With DD-r2SCANH, we obtain for RbCsMgBrCl3 (I4mm) a calculated smallest direct gap of 7.898 eV. With GW (G0W0 from r2SCAN), we obtain for Hg2Cd4S3Se3 (P3m1) a calculated smallest direct gap of 0.830 eV. As measured, unstrained Ba2CaWO6 (I4/m) has a band gap of 3.6 eV (powder, diffuse reflectance). With r2SCAN, we obtain for Ba2CaWO6 (C2/m) (uniaxial strain ∥ [001]: +1%) a calculated smallest direct gap of 3.351 eV. With r2SCAN0, we obtain for Sr2CdSe3 (Immm) a calculated smallest direct gap of 3.321 eV. Experiment gives unstrained GeO2 (rutile, P42/mnm) a band gap of 4.68 eV. With ωB97X, we obtain for GeO2 (Pna21) (uniaxial strain ∥ [100]: +1%) a calculated smallest direct gap of 10.80 eV. With r2SCAN, we obtain for SrMgS4 (I222) a calculated smallest direct gap of 2.702 eV. In experiments on AlN (F-43m), the smallest direct gap is 5.93 eV (film, spectroscopic ellipsometry). Calculations on AlN (R3m) (uniaxial strain ∥ [0001]: -0.8%) with HSE06 yield a calculated smallest direct gap of 5.608 eV. Calculations on ordered BeS0.5Se0.5 (P-4m2) (+2% equibiaxial strain in (100)) with r2SCAN yield a calculated smallest direct gap of 3.179 eV. With HSE06, we obtain for gamma-MgH2 (initially orthorhombic Pca2_1) a calculated smallest direct gap of 4.894 eV. With QSGW, we obtain for YAlN2 (P3m1) (uniaxial strain ∥ [1-100]: -1.5%) a calculated smallest direct gap of 4.285 eV. With AM05, we obtain for CaThF6 (Fm-3m) a calculated smallest direct gap of 7.192 eV. Calculations on RuGa2 (Fddd) (under biaxial strain of +2% in the (100) plane, other dimensions fixed) with HSE06 yield a calculated smallest direct gap of 1.454 eV, an energy relative to the unstrained cell of 15.04 meV/atom and a mean in-plane stress, positive in tension of 8.220 GPa.